Computed values

## InAl4P4Sb (space group R3m), ε = +3% along [11-20], all other strain components zero
optB88-vdW results
theoretical VBM–CBM gap: 0.34 eV

## CsTl2InCl6 (space group R3), at the lattice parameters of CsK2InCl6
B3PW91 results
theoretical VBM–CBM gap: 4.86 eV

## PtNiCuRu (space group Pmmm)
DFT-PBEsol results
theoretical VBM–CBM gap: 0.00 eV

## Cd3STe2 (space group P-3m1), at the lattice parameters of Ca3STe2
DFT-PBEsol results
theoretical VBM–CBM gap: 0.00 eV

## LiHfIrGe (space group F-43m)
DFT-PBEsol results
theoretical VBM–CBM gap: 1.15 eV

## YNbO4 (space group F-43m)
DFT-HSE06 results
theoretical VBM–CBM gap: 6.12 eV
measured: YNbO4 (monoclinic fergusonite, C2/c): band gap 4.56 eV (powder, 300 K, diffuse reflectance)

## HfZr2VN4 (space group I4/mmm)
PBEsol+DMFT results
remark: not the ground state
theoretical VBM–CBM gap: 0.00 eV

## Cd4Se3Te (space group Pmmm)
DFT-HSE06 results
theoretical VBM–CBM gap: 0.00 eV

## Ga4In2PSb5 (space group P3m1)
DFT-HSE06 results
theoretical VBM–CBM gap: 0.00 eV

## PtS (space group P42/m), +1.5% equibiaxial strain in (001)
HISS+SOC results
theoretical VBM–CBM gap: 1.81 eV
measured: unstrained PtS (P42/mmc): optical gap 0.8 eV (298 K)

## Au3NbTe4 (space group P-43m), -3% equibiaxial strain in (110)
DFT-PBEsol results
theoretical VBM–CBM gap: 0.85 eV

## TiNb4 (space group R-3m)
HSE12 results
theoretical VBM–CBM gap: 0.00 eV

## TaNb5In2 (space group I4/mmm)
LDA (VWN) results
theoretical VBM–CBM gap: 0.00 eV

## Ta4Au (space group I4/m), +1% biaxial strain in the (110) plane
HISS results
theoretical VBM–CBM gap: 0.00 eV

## PtSe (space group R3m), +2% equibiaxial strain in (0001)
DFT-PBEsol results
theoretical VBM–CBM gap: 0.00 eV

## In2Ga2AsP2Sb (space group P2), at 1 GPa
DFT-PBEsol results
theoretical VBM–CBM gap: 0.00 eV

## Li3Pb (space group Fm-3m), at 3 GPa
DFT-HSE06 results
theoretical VBM–CBM gap: 0.00 eV

## ZnPSe2S (space group P-1)
DD-RSH-CAM results
theoretical VBM–CBM gap: 2.94 eV

## Sr3CaCl4Br4 (space group Cm)
DFT-HSE06 results
theoretical VBM–CBM gap: 6.18 eV

## Ti2AgAu5 (space group Cmmm)
DFT (LDA) results
theoretical VBM–CBM gap: 0.00 eV

## Rb2CaCl2I2 (space group I4/mmm), pressurized to 6 GPa
LMBJ results
theoretical VBM–CBM gap: 4.89 eV

## HfIrCu (space group Cmcm), -0.8% biaxial strain in the (010) plane
DFT-r2SCAN results
theoretical VBM–CBM gap: 0.00 eV

## YFI2 (space group P63/mmc), biaxially strained by +3% in the (11-20) plane, cell otherwise fixed
HSE06+D3 results
theoretical VBM–CBM gap: 3.69 eV

## LaYBi2 (space group R-3m), +0.5% equibiaxial strain in (10-10)
DFT-r2SCAN results
theoretical VBM–CBM gap: 0.00 eV